Calculated properties

According to vdW-DF3-opt2, K7CuO4 (Imm2, no. 44) has a DOS within ~0.4 eV of EF of 0.401 states/eV per atom.

According to HSE, Pb7SiC4 (P3m1, no. 156) has a DOS within ~0.4 eV of EF of 0.256 states/eV per atom.

At the HSE level, Rh3Ni3Ag2Al8 (P4/mmm, no. 123) shows a DOS within ~0.4 eV of EF of 0.284 states/eV per atom.

According to GGA-PBEsol, MoCo3 (R-3m) has a DOS within ~0.4 eV of EF of 0.933 states/eV per atom, a spin polarization near EF of -2.44 % and a largest atomic spin magnetic moment of 0.271 μ_B.

According to GGA-PBEsol, Au3AgIn3Bi2 (C2221) has a DOS within ~0.4 eV of EF of 0.362 states/eV per atom.

At the MS-B86bl level, Co2B (I4/mcm, no. 140) shows a DOS within ~0.4 eV of EF of 0.664 states/eV per atom, a spin polarization near EF of -47.22 % and a largest atomic spin magnetic moment of 1.314 μ_B. As measured, it has an ordered moment of 0.764 μB (for Co, saturation magnetization).

At the AM05 level, BaMn2As2O (P4/mmm, no. 123) (120° spin-spiral state) shows a DOS within ~0.4 eV of EF of 0.617 states/eV per atom, a largest atomic spin magnetic moment of 2.715 μ_B and a ΔE vs. the calculation with initially parallel spins of 23.99 meV per Mn atom.

At the SOGGA level, Pd3Ni13 (P-6m2, no. 187) shows a DOS within ~0.4 eV of EF of 1.582 states/eV per atom, a spin polarization near EF of -63.61 % and a largest atomic spin magnetic moment of 0.695 μ_B.

At the r²SCAN level, Ni5Co2Pt4 (Cm, no. 8) (lattice fixed to that of Ni5Co2Cu4) shows a DOS within ~0.4 eV of EF of 0.897 states/eV per atom, a spin polarization near EF of -59.55 % and a largest atomic spin magnetic moment of 1.985 μ_B.

At the GGA-PBEsol level, FeIn2SnO6 (R-3, no. 148) (AFM stacking of FM (0001) layers) shows a DOS within ~0.4 eV of EF of 0.393 states/eV per atom, a largest atomic spin magnetic moment of 3.547 μ_B and a total energy with respect to the ferromagnetically initialised solution of -11.10 meV per Fe atom.

According to rev-vdW-DF2, ZrMo3S8 (Imm2, no. 44) (biaxial ε∥ = -2%, (010) plane) (remark: doubtful: the average over energy may be far from the value at the Fermi level itself, and can even change the other way) has a DOS within ~0.4 eV of EF of 0.311 states/eV per atom.

At the r²SCAN level, Ti2NbCu12 (I4/m) (at 5 GPa) shows a DOS within ~0.4 eV of EF of 0.524 states/eV per atom.

According to SOGGA, HfZr2Ni4Ge2Si2 (Immm, no. 71) has a DOS within ~0.4 eV of EF of 0.402 states/eV per atom.

At the GGA-PBEsol level, MnPd2Al4 (R-3m, no. 166) (AFM stacking of FM (0001) layers) shows a DOS within ~0.4 eV of EF of 0.538 states/eV per atom, a largest atomic spin magnetic moment of 2.125 μ_B and an energy difference ΔE with respect to the ferromagnetically initialised state of 0.94 meV per Mn atom.

At the r2SCAN+rVV10 level, Zr3HfSe2Te6 (P2/m, no. 10) (under biaxial strain of +2.4% in the (010) plane, other dimensions fixed) shows a DOS within ~0.4 eV of EF of 0.204 states/eV per atom, a strain energy of 6.234 meV atom⁻¹ and a mean in-plane stress σ∥ (positive = tensile) of 1.381 GPa.

According to r²SCAN, Ta3As2 (P4/m) (on the lattice of V3As2) has a DOS within ~0.4 eV of EF of 0.397 states/eV per atom.

At the GGA-PBEsol level, Nb3WCo8Al4 (Pm-3m, no. 221) shows a DOS within ~0.4 eV of EF of 0.679 states/eV per atom, a spin polarization near EF of -18.71 % and a largest atomic spin magnetic moment of 0.994 μ_B.

At the r²SCAN level, Ta6MoW4Rh (Imm2, no. 44) shows a DOS within ~0.4 eV of EF of 0.523 states/eV per atom.

According to AM05, Mg12Zn2In3Ga (P-6) (+2% biaxial strain in the (10-10) plane) has a DOS within ~0.4 eV of EF of 0.400 states/eV per atom.

At the GGA-PBEsol level, UPdSb2 (P4/nmm, no. 129) (biaxial ε∥ = +3%, (001) plane) shows a DOS within ~0.4 eV of EF of 1.843 states/eV per atom, a largest atomic spin magnetic moment of 1.875 μ_B, a strain energy of 17.09 meV atom⁻¹ and a mean in-plane stress σ∥ (positive = tensile) of 3.883 GPa.

At the r²SCAN level, WSiO4 (Pmmm) (Pmm2 order with 50% unlike pairs) shows a DOS within ~0.4 eV of EF of 0.303 states/eV per atom.

At the DFT-LDA level, TiNb3S8 (P-3m1, no. 164) (under biaxial strain of -3% in the (0001) plane, other dimensions fixed) shows a DOS within ~0.4 eV of EF of 0.457 states/eV per atom.

According to r2SCAN+D3(BJ), Pt3ZrTeSe7 (P3m1, no. 156) (under an applied pressure of 1.5 GPa) has a DOS within ~0.4 eV of EF of 0.267 states/eV per atom.

At the optPBE-vdW level, Pd2BiSbAs2 (P21, no. 4) shows a DOS within ~0.4 eV of EF of 0.418 states/eV per atom.

At the GGA-PBEsol level, ScAg2O4 (I41/a, no. 88) (under biaxial strain of +2% in the (001) plane, other dimensions fixed) (remark: doubtful: the average over energy may be far from the value at the Fermi level itself, and can even change the other way) shows a DOS within ~0.4 eV of EF of 0.515 states/eV per atom.

At the HSE level, Be8Ta3Ti (Fmmm, no. 69) shows a DOS within ~0.4 eV of EF of 0.272 states/eV per atom, an arithmetic mean of the Voigt and Reuss shear moduli of 155.0 GPa, a Hill Young's modulus EH of 356.2 GPa, a VRH Poisson's ratio of 0.149, an isotropic aggregate VP of 6.805 km/s and a S-wave velocity of the polycrystalline material of 4.370 km/s.

At the r²SCAN level, V6Ru7 (R-3m) shows a DOS within ~0.4 eV of EF of 1.055 states/eV per atom.

At the MS-PBEl level, HfZrTi2V2Ru2 (P-4m2) shows a DOS within ~0.4 eV of EF of 0.717 states/eV per atom and a largest atomic spin magnetic moment of 2.127 μ_B.

At the DFT-LDA level, In2Al6N4Sb3As (Cm) shows a DOS within ~0.4 eV of EF of 0.182 states/eV per atom.

At the GGA-PBEsol level, SrRhAg2F8 (I-4m2, no. 119) (under an applied pressure of 4 GPa) shows a DOS within ~0.4 eV of EF of 0.404 states/eV per atom, a spin polarization near EF of 68.02 % and a largest atomic spin magnetic moment of 0.770 μ_B.

According to rVV10, Mo2NbSnS8 (Amm2, no. 38) (under uniaxial strain of -2.4% in the [001] direction) has a DOS within ~0.4 eV of EF of 0.448 states/eV per atom, a strain energy of 3.285 meV atom⁻¹ and an axial stress under uniaxial loading (tensile positive) of -2.122 GPa.

At the r2SCAN+rVV10 level, Sn2Si5C4Ge3 (R3m) (at 0.5 GPa) shows a DOS within ~0.4 eV of EF of 0.172 states/eV per atom.